Calculated properties

Crystal, Symmetry, Case, observed, Functional, Remark, Result
MgSc2MoO6, "R3, No. 146", -, -, r2SCAN, -, highest magnetic moment on any atom 1.03 μB; volume magnetization μ_0M 0.00 T; min(E_non-FM) − E_FM -2 meV per magnetic atom
SrZnSb3, "C2/m, No. 12", -, -, r2SCAN+rVV10, -, formation energy per atom -0.55 eV atom⁻¹
Fe9Co4, I4/m, -, -, r2SCAN, -, highest magnetic moment on any atom 3.03 μB; volume magnetization μ_0M 2.50 T; magnitude of the spin polarization at the Fermi level 26 %; min(E_non-FM) − E_FM 145 meV per magnetic atom
SnMoN, "P-3, No. 147", -, -, r2SCAN+rVV10, -, magnetization M 0.00 Bohr magnetons per atom
Cu3AsS4, "I-42m, No. 121", -, Cu3AsS4 (Pmn21): volume = 18.27 Å³/atom (diffraction), r2SCAN+rVV10, -, average volume per atom 17.9 Å³ per atom
Rb8C2I3Br3, "R-3m, No. 166", -, -, r2SCAN, -, shear elastic modulus 6 GPa; elastic modulus (E) 16 GPa
Co2PtCu2, "Cmmm, No. 65", -, -, r2SCAN, -, calculated E_g 0.00 eV
YMo4N5, Pbcm, -, -, r2SCAN, -, magnetization M 0.00 Bohr magnetons per atom
KBiMgIrO6, "R3, No. 146", -, -, HSE06, -, calculated E_g 1.31 eV
RbNiO2, P-1, "double counting: following, bands: r2scan, kelvin: 600", -, "r2SCAN+DMFT at 600 K, paramagnetic", -, "DMFT band gap in the paramagnetic phase 1.3 eV; DMFT long-time local moment along one axis in the paramagnetic state, maximum over sites 0.97 μB; largest single-axis instantaneous local moment from dynamical mean-field theory 1.30 μB"
Th3IrO4H4, "P4/mmm, No. 123", -, -, HSE06, -, calculated E_g 0.00 eV
Sc3SiB4, "P-6m2, No. 187", (10-11) face, -, r2SCAN, -, surface energy per unit area 2.14 J/m2
VOBr, Pmmn, -, -, r2SCAN+rVV10, -, bulk modulus 44 GPa
InSbO3, "P41, No. 76", -, -, r2SCAN+rVV10, -, calculated E_g^dir 3.05 eV
ScTiFe2, "Cmcm, No. 63", -, -, PBEsol, -, shear elastic modulus 74 GPa; elastic modulus (E) 193 GPa
SrAg2O2, "I41/amd, No. 141", "light: 405, lifetime: 1, gap: HSE06, bands: semilocal", -, "HSE06, with r2SCAN's spin-orbit correction", -, calculated cell absorber E_g 2.66 eV
YReNSeF2, "P-1, No. 2", -, -, r2SCAN+rVV10, -, average volume per atom 16.6 Å³ per atom
In5BiSe, P-3m1, -, -, r2SCAN+rVV10, -, formation energy per atom -0.12 eV atom⁻¹
antifluorite Na2O, -, -, -, r2SCAN, -, magnetization M 0.00 Bohr magnetons per atom
HfCuAsSe, "P3m1, No. 156", -, -, r2SCAN, -, average volume per atom 20.1 Å³ per atom
HgZnSn2Sb4, "I-4, No. 82", temperature: 300, -, "Boltzmann equation in PET-MAD, on a structure that the potential relaxed and DFT didn't", without scattering by electrons, phononic thermal conductivity κ_ph parallel to the crystallographic b axis at 300 K from the BTE with a machine learning potential (MLP) 3.43 W m⁻¹ K⁻¹; lattice thermal conductivity κ_L in the c direction at 300 K from the phonon BTE with a machine learning interatomic potential 3.16 W m⁻¹ K⁻¹
Zr4W3Os9, "Pm-3m, No. 221", -, -, r2SCAN, -, magnetization M 0.00 Bohr magnetons per atom
Sr2ZrSe4, "Pbam, No. 55", -, -, r2SCAN, -, formation energy per atom -2.00 eV atom⁻¹
Rb8Sr6Lu6SnTe7O42, R-3, -, -, r2SCAN, -, density 6.77 g/cm^3; E_hull (compound itself excluded from the hull) -15 meV/atom; cohesive energy (E_coh) 4.96 eV atom⁻¹
spinel ZnCo2O4, -, spin-paired calculation, "ZnCo2O4 (Fd-3m): optical gap = 2.26 eV (film, optical transmission)", HSE06, -, calculated E_g^dir 4.06 eV; density 6.29 g/cm^3
Mn3Ir7Al6, "P4mm, No. 99", -, -, r2SCAN, -, bulk modulus 212 GPa
CdZnGe2As4, I-42m, -, -, r2SCAN+rVV10, -, shear elastic modulus 34 GPa; elastic modulus (E) 87 GPa
CaTiSe2, "C2/m, No. 12", -, -, r2SCAN, -, formation energy per atom -1.73 eV atom⁻¹
MoSbS4, "P-1, No. 2", -, -, r2SCAN+rVV10, -, average volume per atom 21.4 Å³ per atom
LiY4Co3C4, "Fmmm, No. 69", -, -, r2SCAN, -, density 5.19 g/cm^3; E_hull (compound itself excluded from the hull) 53 meV/atom; cohesive energy (E_coh) 5.53 eV atom⁻¹; total density of states (TDOS) at E_F 0.27 per eV per atom
HC(NH2)2FeS2, P-1, -, -, r2SCAN+rVV10, -, average volume per atom 12.2 Å³ per atom
Fe9Ni2Ir5, "P4/mmm, No. 123", (221) face, -, r2SCAN, -, surface energy per unit area 2.18 J/m2